## Li11O6 (lithium oxide) [P63/mmc]
HSE06 hybrid DFT results
calculated band gap Eg: 2.68 eV

## Mg12Se2S21 [P3], temperature: 300
HSE06 hybrid DFT results
lattice thermal conductivity along the most conductive direction at 300 K from the Boltzmann transport equation with HSE06: 1.53 W/m·K
κL,avg (300 K, isotopically pure, BTE, HSE06): 1.47 W/m·K
relative weight of the four-phonon channel in the scattering of phonons that carry heat, from HSE06-based Boltzmann transport at 300 K: 22.9 %
Λ50 at 300 K (phonon BTE, HSE06): 3.6 nm
BTE-calculated a-axis lattice thermal conductivity κL at T = 300 K at the HSE06 level: 1.41 W/m·K
phononic thermal conductivity κph parallel to the crystallographic b axis at 300 K from the BTE at the HSE06 level: 1.41 W/m·K

## InAl2F9 [P321]
r2SCAN meta-GGA results
phonon thermal conductivity κph in the direction where it is highest, from the Boltzmann equation with r2SCAN at 300 K: 5.18 W/m·K

## Ti2Nb4V4O11 [C2/m]
r2SCAN+U results
calculated smallest valence-to-conduction band separation at the same k-point: 0.64 eV

## Mg3B3C3Bi [R3]
r2SCAN meta-GGA results
ΔEf: -0.10 eV/atom

## Zr5Al2SiN [C2/m]
DFT (PBEsol) results
ΔEf: -0.91 eV/atom

## Li2YScC2 (lithium yttrium scandium carbide) [P-4m2], temperature: 300
HSE06 hybrid DFT results
lattice thermal conductivity along the c axis at 300 K (BTE, HSE06): 19.93 W/m·K
increase in lattice thermal conductivity on isotopic purification at 300 K (HSE06): 1.9 %

## Y-Pt-Cd-Bi compound YPt2CdBi2 [I-42d]
r2SCAN+rVV10 results
shear modulus μ: 35 GPa
Young modulus: 94 GPa

## IrGaGe (iridium gallium germanide) [P4mm]
r2SCAN meta-GGA results
ρ_calc: 11.42 g/cc
cohesive energy per atom: 4.85 eV/atom
DOS at EF: 0.366 per eV per atom

## BeAlSiO3N [P21/m]
HSE06 hybrid DFT results
calculated band gap Eg: 6.41 eV

## HgP2 (mercury phosphide) [Pna21], temperature: 600, bands: hse06, carriers: holes, doping: 19
strained cells' stresses (r2SCAN+rVV10) results
longitudinal (P-wave) modulus fed into AMSET: 110 GPa

## Y3CO [Fddd], spin-orbit: if heavy
anisotropic Eliashberg theory in r2SCAN results
anisotropic Eliashberg Tc with the r2SCAN functional (incl. SOC correction, if any): 0.0 K

## CaDy2Ta2WN6 [Cmcm]
r2SCAN meta-GGA results
ρ_calc: 11.70 g/cc
decomposition energy (negative if stable): 37 meV/atom

## NaPd3Se4 (sodium palladium selenide) [Pm-3n]
r2SCAN meta-GGA results
average volume per atom: 21.0 Å³ per atom

## normal spinel lithium tetrachlorozincate
r2SCAN meta-GGA results
ΔEf: -1.78 eV/atom

## Na-Cd compound NaCd13 [Fm-3c]
r2SCAN meta-GGA results
ρ_calc: 7.51 g/cc
decomposition energy (negative if stable): 6 meV/atom
cohesive energy per atom: 1.11 eV/atom
DOS at EF: 0.13 per eV per atom

## Li3Ti4Ni4In3Sn [R3m]
r2SCAN+rVV10 results
shear modulus μ: 74 GPa
Young modulus: 185 GPa

## LiBaV2Si4O12 [C2/m]
r2SCAN+U results
bulk modulus B: 113 GPa

## Be2Ga4Sn2SiO14 [P1]
HSE06 hybrid DFT results
calculated band gap Eg: 4.46 eV

## Ba3Pb2Be4Ti4O17 [C2]
r2SCAN meta-GGA results
average volume per atom: 11.8 Å³ per atom

## iron dioxide (FeO2) [I41/amd]
r2SCAN meta-GGA results
net magnetization: 0.00 μB/atom

## InWO4 (indium tungsten oxide) [Pnma], element: In
r2SCAN meta-GGA results
mean screening shift of the In 3d5/2 core level: 1.96 eV

## K2CuAl3Te6 [C2/c]
r2SCAN meta-GGA results
bulk modulus B: 26 GPa

## tungsten disilicide (WSi2) [C222]
Boltzmann transport at a constant relaxation time (r2SCAN's bands fitted to HSE06's, with spin-orbit coupling) results
thermopower of the undoped material at 600 K: -55 μV/K
n-type conductivity mass at 600 K and a doping level of 10²⁰ cm⁻³: 0.31 m0
Seebeck coefficient at 600 K and an electron concentration of 10²⁰ cm⁻³ in the constant relaxation time approximation: -79 μV/K
hole conductivity effective mass m*c (p = 10²⁰ cm⁻³, T = 600 K): 0.56 m0
p-type Seebeck coefficient S (CRTA, p = 10²⁰ cm⁻³, T = 600 K): 8 μV/K
Fermi surface complexity factor at 600 K for an electron concentration of 10²⁰ cm⁻³: 2.9

## Pd4BH2 [Cmmm]
r2SCAN meta-GGA results
shear modulus μ: 29 GPa
Young modulus: 81 GPa

## cuprous ferrite (CuFeO2) [I-4m2]
r2SCAN+U results
bulk modulus B: 106 GPa
experiment: CuFeO2 (3-layer polytype, R-3m): bulk modulus 156 GPa (powder, high-pressure XRD to 10 GPa)

## Nb5Se4 (niobium selenide) [I4/m]
r2SCAN, from the optical spectrum results
intraband plasma frequency: 3.10 eV

## bixbyite indium oxide
an optimally tuned hybrid (PBE-based, with a spin-orbit correction) results
calculated Eg,dir − Eg,fund (OT hybrid functional): 0.00 eV

## LuCuO2 (lutetium copper oxide) [P63/mmc]
r2SCAN meta-GGA results
net magnetization: 0.00 μB/atom

## PbLuCuSe2S [Pnma]
HSE06 hybrid DFT results
calculated band gap Eg: 2.04 eV

## Li4ZnGa2 [R-3m], (11-20) surface
r2SCAN meta-GGA results
work function φ: 3.83 eV

## Nd3WCr2B12 (neodymium tungsten chromium boride) [Cmmm]
r2SCAN meta-GGA results
ρ_calc: 7.28 g/cc
decomposition energy (negative if stable): 5 meV/atom
DOS at EF: 0.07 per eV per atom